Relaxed structures from a DFT study of interstitial W in MoS2 (R3m)

They can include metastable forms and reference structures, such as a clean host or a free molecule. Learned potentials proposed many of the starting structures, and made any amorphous part.

A periodic cell (Mo16S32W, charge +1, net moment 1 μB), relaxed in DD-RSH-CAM:
49
Lattice="6.3508 -3.6667 -6.1949 0 7.3333 -6.1949 6.3508 3.6667 6.1949" pbc="T T T"
W 7.941 4.558 -9.149
S 7.94 0.95 -7.765
S 4.751 0.912 -7.708
S 6.329 3.648 -7.729
Mo 4.758 -0.915 -6.174
Mo 3.177 1.833 -6.168
Mo 6.365 1.811 -6.188
Mo 9.516 1.811 -6.187
Mo 1.59 4.573 -6.171
Mo 4.748 4.602 -6.196
Mo 7.941 4.581 -6.19
S 6.419 -1.87 -4.704
S 7.94 0.883 -4.66
S 6.351 3.671 -4.666
S 9.529 3.671 -4.665
S 4.736 6.435 -4.674
S 7.94 6.416 -4.672
S 11.145 6.435 -4.673
S 1.591 6.496 -4.71
S 4.764 0.912 -4.64
S 3.18 3.67 -4.64
S 4.79 -0.934 -1.581
S 7.939 -0.886 -1.55
S 3.207 1.857 -1.58
S 12.674 1.856 -1.579
S 7.94 10.046 -1.576
S 9.53 1.849 -1.524
S 6.35 1.85 -1.524
S 4.778 4.579 -1.514
S 7.94 4.585 -1.508
S 3.2 7.314 -1.533
S 6.37 7.322 -1.52
S 9.509 7.322 -1.521
Mo 3.199 -0.009 -0.089
Mo 1.59 2.774 -0.08
Mo 6.327 0 -0.009
Mo 9.553 -0.001 -0.008
Mo 7.941 2.744 0.018
Mo 4.772 2.752 0.02
Mo 6.354 5.5 0.027
Mo 4.781 8.268 0
S 3.113 1.797 1.49
S 6.351 1.828 1.545
S 9.53 1.827 1.545
S 4.766 4.579 1.554
S 7.941 4.575 1.564
S 6.35 7.337 1.554
S 4.739 2.733 4.615
Mo 6.332 3.657 6.106

A periodic cell (Mo16S32W, charge -2, net moment 2 μB), relaxed in DD-RSH-CAM with forces of up to 0.16 eV/Å left:
49
Lattice="6.3508 -3.6667 -6.1949 0 7.3333 -6.1949 6.3508 3.6667 6.1949" pbc="T T T"
W 7.939 4.559 -9.021
S 6.238 3.599 -7.855
S 4.746 0.912 -7.7
S 3.156 3.655 -7.704
Mo 4.759 -0.915 -6.164
Mo 3.167 1.825 -6.165
Mo 6.376 1.793 -6.181
Mo 9.506 1.794 -6.182
Mo 1.59 4.58 -6.165
Mo 4.739 4.617 -6.182
Mo 7.94 4.59 -6.234
Mo 11.139 4.616 -6.182
Mo 6.307 7.334 -6.186
Mo 9.572 7.333 -6.186
S 6.439 -1.875 -4.687
S 7.941 0.885 -4.659
S 6.375 3.682 -4.693
S 9.504 3.683 -4.692
S 4.732 6.436 -4.668
S 7.939 6.399 -4.689
S 11.149 6.435 -4.669
S 1.59 6.53 -4.679
S 4.767 0.916 -4.634
S 3.18 3.669 -4.632
S 3.29 7.266 -1.661
S 4.791 -0.935 -1.58
S 7.939 -0.808 -1.65
S 3.209 1.857 -1.576
S 12.672 1.857 -1.574
S 1.589 4.622 -1.582
S 7.941 10.047 -1.569
S 6.352 1.844 -1.515
S 9.529 1.844 -1.514
S 4.783 4.579 -1.506
S 7.941 4.574 -1.505
S 6.373 7.322 -1.509
Mo 3.194 -0.007 -0.08
Mo 1.591 2.776 -0.08
Mo 7.941 2.744 0.025
Mo 4.774 2.752 0.028
Mo 6.365 5.492 0.029
S 3.094 1.792 1.506
S 6.35 1.827 1.56
S 9.531 1.826 1.56
S 4.764 4.583 1.56
S 7.941 4.57 1.575
S 6.349 7.336 1.562
S 4.739 2.732 4.617
Mo 6.338 3.66 6.115

A periodic cell (Mo16S32W, charge +4, net moment 2 μB), relaxed in DD-RSH-CAM:
49
Lattice="6.3508 -3.6667 -6.1949 0 7.3333 -6.1949 6.3508 3.6667 6.1949" pbc="T T T"
W 7.942 4.568 -9.201
S 6.344 -1.849 -7.707
S 6.298 3.612 -7.749
S 1.589 6.382 -7.706
Mo 7.941 4.563 -6.254
Mo 3.178 1.813 -6.178
Mo 6.358 1.782 -6.219
Mo 4.741 4.579 -6.22
Mo 3.188 7.303 -6.191
S 4.766 0.911 -4.65
S 7.94 0.913 -4.659
S 6.355 3.649 -4.708
S 9.525 3.649 -4.707
S 4.784 6.387 -4.664
S 7.94 6.394 -4.71
S 11.097 6.388 -4.662
S 6.348 -1.853 -4.629
S 3.196 3.639 -4.649
S 1.59 6.387 -4.629
S 4.728 -0.918 -1.56
S 7.94 -0.869 -1.558
S 1.589 4.518 -1.553
S 3.232 7.278 -1.552
S 3.185 1.818 -1.513
S 6.342 1.853 -1.535
S 9.539 1.853 -1.535
S 4.791 4.537 -1.53
S 11.089 4.537 -1.53
S 7.94 4.566 -1.524
S 6.39 7.303 -1.531
S 9.49 7.303 -1.532
Mo 6.325 -0.01 -0.031
Mo 9.555 -0.01 -0.03
Mo 1.59 2.737 0.007
Mo 4.784 2.737 0.027
Mo 7.941 2.728 0.013
Mo 11.097 2.737 0.027
Mo 3.172 5.449 -0.023
Mo 6.352 5.48 0.017
Mo 4.789 8.245 -0.023
Mo 7.941 8.207 0.032
Mo 6.342 10.97 0.004
S 6.368 1.799 1.542
S 9.513 1.799 1.542
S 4.764 4.578 1.545
S 6.335 7.305 1.546
S 3.183 1.813 1.565
S 7.941 4.559 1.555
S 4.801 2.748 4.636

A periodic cell (Mo16S32W, charge -1, net moment 1 μB), relaxed in DD-RSH-CAM:
49
Lattice="6.3508 -3.6667 -6.1949 0 7.3333 -6.1949 6.3508 3.6667 6.1949" pbc="T T T"
W 7.936 4.594 -9.068
S 6.288 3.613 -7.787
S 4.746 0.909 -7.695
Mo 7.937 4.625 -6.268
Mo 4.759 -0.913 -6.156
Mo 3.169 1.828 -6.159
Mo 6.379 1.773 -6.174
Mo 9.504 1.773 -6.175
Mo 1.589 4.581 -6.167
Mo 4.747 4.615 -6.197
S 6.435 -1.89 -4.689
S 6.389 3.679 -4.704
S 9.491 3.68 -4.706
S 4.733 6.428 -4.674
S 7.941 6.402 -4.688
S 11.149 6.428 -4.675
S 1.591 6.524 -4.693
S 4.764 0.912 -4.625
S 7.941 0.874 -4.646
S 3.185 3.676 -4.638
S 7.94 -0.776 -1.654
S 4.795 -0.933 -1.586
S 3.211 1.856 -1.571
S 12.67 1.857 -1.569
S 1.589 4.606 -1.576
S 3.237 7.281 -1.592
S 7.941 10.044 -1.579
S 6.349 1.853 -1.513
S 9.532 1.854 -1.511
S 4.783 4.576 -1.502
S 7.94 4.577 -1.499
S 6.374 7.317 -1.513
S 9.505 7.316 -1.512
Mo 3.195 -0.013 -0.089
Mo 1.591 2.768 -0.072
Mo 6.317 -0.001 -0.002
Mo 9.565 -0.001 -0.001
Mo 7.941 2.746 0.03
Mo 4.772 2.754 0.036
Mo 6.362 5.495 0.034
Mo 4.782 8.282 -0.003
S 3.098 1.777 1.503
S 6.352 1.822 1.556
S 9.529 1.821 1.558
S 4.766 4.579 1.568
S 7.94 4.573 1.58
S 6.343 7.342 1.556
S 4.736 2.736 4.61
Mo 6.338 3.654 6.106

A periodic cell (Mo16S32W, charge +2, net moment 2 μB), relaxed in DD-RSH-CAM:
49
Lattice="6.3508 -3.6667 -6.1949 0 7.3333 -6.1949 6.3508 3.6667 6.1949" pbc="T T T"
W 7.949 4.523 -9.172
S 4.765 6.391 -7.761
S 4.752 0.886 -7.702
S 6.315 3.605 -7.73
Mo 4.756 -0.936 -6.168
Mo 3.178 1.812 -6.164
Mo 6.372 1.787 -6.183
Mo 4.746 4.578 -6.199
Mo 7.939 4.57 -6.207
Mo 6.33 7.317 -6.208
Mo 9.552 7.315 -6.206
S 6.415 -1.864 -4.692
S 7.939 0.87 -4.652
S 6.359 3.655 -4.673
S 9.52 3.656 -4.671
S 1.584 6.439 -4.703
S 4.751 6.408 -4.672
S 7.94 6.394 -4.68
S 11.131 6.41 -4.669
S 4.766 0.894 -4.636
S 3.185 3.647 -4.64
S 7.943 -0.868 -1.559
S 3.205 1.83 -1.564
S 12.675 1.831 -1.565
S 1.59 4.588 -1.567
S 7.941 10.03 -1.556
S 4.761 10.055 -1.567
S 6.35 1.839 -1.522
S 9.532 1.838 -1.52
S 4.777 4.554 -1.508
S 7.94 4.564 -1.505
S 3.212 7.276 -1.532
S 6.371 7.297 -1.52
S 9.507 7.295 -1.522
Mo 3.187 -0.024 -0.055
Mo 1.59 2.756 -0.072
Mo 4.777 2.731 0.026
Mo 7.941 2.724 0.025
Mo 3.159 5.453 0.014
Mo 6.353 5.478 0.031
Mo 4.784 8.246 0
Mo 7.941 8.208 0.024
S 3.116 1.809 1.501
S 6.353 1.799 1.549
S 9.529 1.8 1.55
S 4.765 4.561 1.559
S 7.941 4.556 1.569
S 6.346 7.312 1.556
Mo 6.34 3.641 6.135

A periodic cell (Mo16S32W, charge +2), relaxed in DD-RSH-CAM with forces of up to 0.10 eV/Å left:
49
Lattice="6.3508 -3.6667 -6.1949 0 7.3333 -6.1949 6.3508 3.6667 6.1949" pbc="T T T"
W 7.944 4.557 -9.15
S 4.774 6.387 -7.769
S 6.357 3.644 -7.706
S 9.525 3.643 -7.703
S 7.94 6.392 -7.708
Mo 3.177 1.81 -6.173
Mo 6.356 1.791 -6.201
Mo 4.749 4.574 -6.204
Mo 6.332 7.32 -6.212
Mo 9.549 7.32 -6.21
Mo 7.941 4.562 -6.149
S 6.393 -1.876 -4.682
S 7.94 0.873 -4.667
S 6.331 3.637 -4.658
S 9.548 3.636 -4.655
S 1.591 6.442 -4.682
S 4.749 6.407 -4.675
S 7.939 6.423 -4.663
S 11.131 6.407 -4.672
S 4.762 0.895 -4.646
S 3.183 3.643 -4.646
S 3.202 1.831 -1.566
S 12.678 1.83 -1.564
S 1.589 4.576 -1.564
S 7.939 10.03 -1.558
S 4.754 10.053 -1.571
S 6.35 1.838 -1.531
S 9.53 1.837 -1.531
S 4.783 4.556 -1.524
S 7.94 4.566 -1.517
S 11.097 4.555 -1.524
S 6.372 7.301 -1.524
S 9.507 7.301 -1.525
Mo 3.194 -0.03 -0.065
Mo 1.59 2.744 -0.058
Mo 4.776 2.735 0.015
Mo 7.941 2.725 0.015
Mo 11.106 2.735 0.015
Mo 3.174 5.458 -0.005
Mo 6.354 5.477 0.022
Mo 4.781 8.24 -0.006
Mo 7.941 8.215 0.023
S 3.139 1.79 1.513
S 6.354 1.811 1.543
S 9.527 1.811 1.543
S 4.768 4.562 1.549
S 6.348 7.31 1.55
S 7.941 4.556 1.56
Mo 6.337 3.636 6.131

A periodic cell (Mo16S32W, net moment 2 μB), relaxed in DD-RSH-CAM:
49
Lattice="6.3508 -3.6667 -6.1949 0 7.3333 -6.1949 6.3508 3.6667 6.1949" pbc="T T T"
W 7.94 4.611 -9.109
S 4.798 6.398 -7.77
S 11.081 6.398 -7.77
S 4.75 0.91 -7.71
S 6.332 3.644 -7.743
Mo 4.758 -0.913 -6.171
Mo 3.175 1.828 -6.172
Mo 6.368 1.794 -6.183
Mo 1.59 4.577 -6.186
Mo 4.752 4.595 -6.199
Mo 7.942 4.615 -6.181
S 6.422 -1.883 -4.7
S 7.94 0.875 -4.66
S 6.362 3.664 -4.672
S 9.519 3.663 -4.67
S 4.733 6.425 -4.677
S 7.94 6.431 -4.655
S 11.146 6.425 -4.678
S 1.589 6.5 -4.697
S 4.764 0.911 -4.638
S 3.177 3.67 -4.647
S 7.938 -0.834 -1.586
S 3.208 1.851 -1.579
S 12.672 1.851 -1.578
S 1.589 4.608 -1.573
S 3.198 7.307 -1.55
S 7.94 10.044 -1.588
S 6.352 1.853 -1.524
S 9.529 1.852 -1.523
S 4.78 4.577 -1.516
S 7.941 4.578 -1.511
S 6.367 7.318 -1.526
S 9.512 7.318 -1.526
Mo 3.191 -0.017 -0.088
Mo 1.59 2.766 -0.079
Mo 6.332 0.01 0
Mo 9.548 0.008 0
Mo 7.941 2.745 0.022
Mo 4.772 2.754 0.023
Mo 3.164 5.46 0.012
Mo 6.356 5.495 0.022
Mo 4.776 8.261 -0.004
S 3.109 1.785 1.495
S 6.352 7.337 1.547
S 6.35 1.834 1.554
S 9.531 1.833 1.554
S 4.767 4.578 1.557
S 7.941 4.577 1.565
Mo 6.339 3.65 6.105

A periodic cell (Mo16S32W), relaxed in DD-RSH-CAM with forces of up to 0.35 eV/Å left:
49
Lattice="6.3508 -3.6667 -6.1949 0 7.3333 -6.1949 6.3508 3.6667 6.1949" pbc="T T T"
W 7.938 4.537 -9.099
S 6.286 3.623 -7.755
S 4.748 0.906 -7.696
Mo 7.939 4.568 -6.296
Mo 4.76 -0.918 -6.158
Mo 3.17 1.832 -6.161
Mo 6.378 1.8 -6.185
Mo 9.503 1.802 -6.185
Mo 1.59 4.572 -6.162
Mo 4.73 4.628 -6.191
Mo 6.305 7.321 -6.197
Mo 9.577 7.321 -6.197
S 6.435 -1.875 -4.69
S 6.372 3.693 -4.702
S 9.507 3.695 -4.702
S 4.727 6.439 -4.664
S 7.941 6.369 -4.709
S 11.154 6.439 -4.664
S 1.591 6.511 -4.705
S 4.769 0.918 -4.636
S 7.941 0.891 -4.646
S 3.18 3.67 -4.634
S 4.782 -0.926 -1.586
S 7.94 -0.823 -1.62
S 3.207 1.862 -1.568
S 12.674 1.861 -1.567
S 1.588 4.617 -1.58
S 3.242 7.29 -1.562
S 7.941 10.048 -1.57
S 6.348 1.845 -1.511
S 9.532 1.845 -1.511
S 4.781 4.573 -1.501
S 7.94 4.579 -1.501
S 6.377 7.319 -1.515
S 9.502 7.319 -1.515
Mo 3.198 -0.006 -0.085
Mo 1.59 2.78 -0.072
Mo 4.771 2.749 0.036
Mo 7.941 2.745 0.025
Mo 6.361 5.499 0.033
Mo 4.799 8.295 0.004
S 3.097 1.79 1.503
S 6.354 1.818 1.55
S 9.527 1.817 1.55
S 4.761 4.586 1.558
S 7.941 4.572 1.576
S 6.348 7.338 1.56
S 4.749 2.742 4.61
Mo 6.335 3.662 6.11

A periodic cell (Mo16S32W, charge +3, net moment 1 μB), relaxed in DD-RSH-CAM:
49
Lattice="6.3508 -3.6667 -6.1949 0 7.3333 -6.1949 6.3508 3.6667 6.1949" pbc="T T T"
W 7.949 4.601 -9.175
S 4.757 6.402 -7.762
S 6.321 3.633 -7.728
S 7.943 6.427 -7.721
Mo 3.18 1.814 -6.178
Mo 6.352 1.787 -6.215
Mo 1.591 4.549 -6.169
Mo 4.746 4.578 -6.21
Mo 7.939 4.558 -6.2
Mo 3.192 7.299 -6.231
Mo 6.327 7.321 -6.212
Mo 9.554 7.318 -6.209
S 6.351 -1.895 -4.657
S 4.766 0.905 -4.65
S 7.939 0.898 -4.666
S 6.341 3.64 -4.682
S 9.536 3.64 -4.679
S 1.582 6.425 -4.662
S 4.762 6.395 -4.667
S 7.939 6.404 -4.68
S 11.119 6.397 -4.663
S 3.188 3.644 -4.648
S 1.59 4.531 -1.551
S 4.766 10.064 -1.568
S 3.191 1.825 -1.535
S 6.347 1.841 -1.534
S 9.536 1.839 -1.532
S 12.69 1.825 -1.536
S 4.789 4.547 -1.532
S 11.091 4.545 -1.532
S 7.941 4.567 -1.523
S 3.209 7.304 -1.528
S 6.378 7.308 -1.526
S 9.499 7.306 -1.529
S 7.94 10.038 -1.543
Mo 1.589 2.729 -0.007
Mo 4.782 2.739 0.02
Mo 7.942 2.728 0.011
Mo 11.102 2.738 0.021
Mo 3.178 5.453 -0.019
Mo 6.351 5.481 0.017
Mo 4.783 8.247 -0.01
Mo 6.334 10.964 -0.042
S 3.181 1.78 1.536
S 6.364 1.81 1.543
S 9.519 1.811 1.544
S 4.766 4.572 1.545
S 6.344 7.31 1.548
S 7.941 4.56 1.553

A periodic cell (Mo16S32W, charge -2), relaxed in DD-RSH-CAM with forces of up to 0.11 eV/Å left:
49
Lattice="6.3508 -3.6667 -6.1949 0 7.3333 -6.1949 6.3508 3.6667 6.1949" pbc="T T T"
W 7.942 4.647 -9.036
S 6.299 3.621 -7.799
S 4.749 0.909 -7.694
Mo 7.952 4.648 -6.257
Mo 4.756 -0.915 -6.155
Mo 3.168 1.824 -6.164
Mo 6.389 1.766 -6.174
Mo 9.495 1.766 -6.172
Mo 1.593 4.585 -6.188
Mo 4.759 4.608 -6.196
Mo 11.113 4.602 -6.203
S 6.444 -1.905 -4.687
S 6.405 3.675 -4.711
S 9.482 3.671 -4.704
S 4.726 6.419 -4.676
S 7.939 6.416 -4.665
S 11.152 6.419 -4.683
S 1.586 6.525 -4.683
S 4.769 0.912 -4.627
S 7.94 0.862 -4.645
S 3.182 3.679 -4.644
S 4.804 -0.934 -1.577
S 11.072 -0.933 -1.58
S 7.936 -0.755 -1.648
S 3.213 1.849 -1.576
S 12.666 1.851 -1.573
S 1.59 4.601 -1.587
S 3.242 7.271 -1.633
S 7.942 10.04 -1.603
S 6.352 1.856 -1.51
S 9.527 1.855 -1.512
S 4.781 4.574 -1.501
S 7.941 4.568 -1.503
S 6.368 7.315 -1.517
S 9.514 7.314 -1.518
Mo 3.179 -0.021 -0.09
Mo 1.592 2.763 -0.078
Mo 6.322 0.015 0.016
Mo 9.552 0.015 0.012
Mo 7.942 2.747 0.039
Mo 4.769 2.751 0.038
Mo 6.365 5.489 0.029
S 3.082 1.765 1.51
S 6.344 7.346 1.544
S 6.349 1.832 1.574
S 9.531 1.83 1.574
S 4.763 4.579 1.567
S 7.941 4.576 1.583
Mo 6.351 3.643 6.099
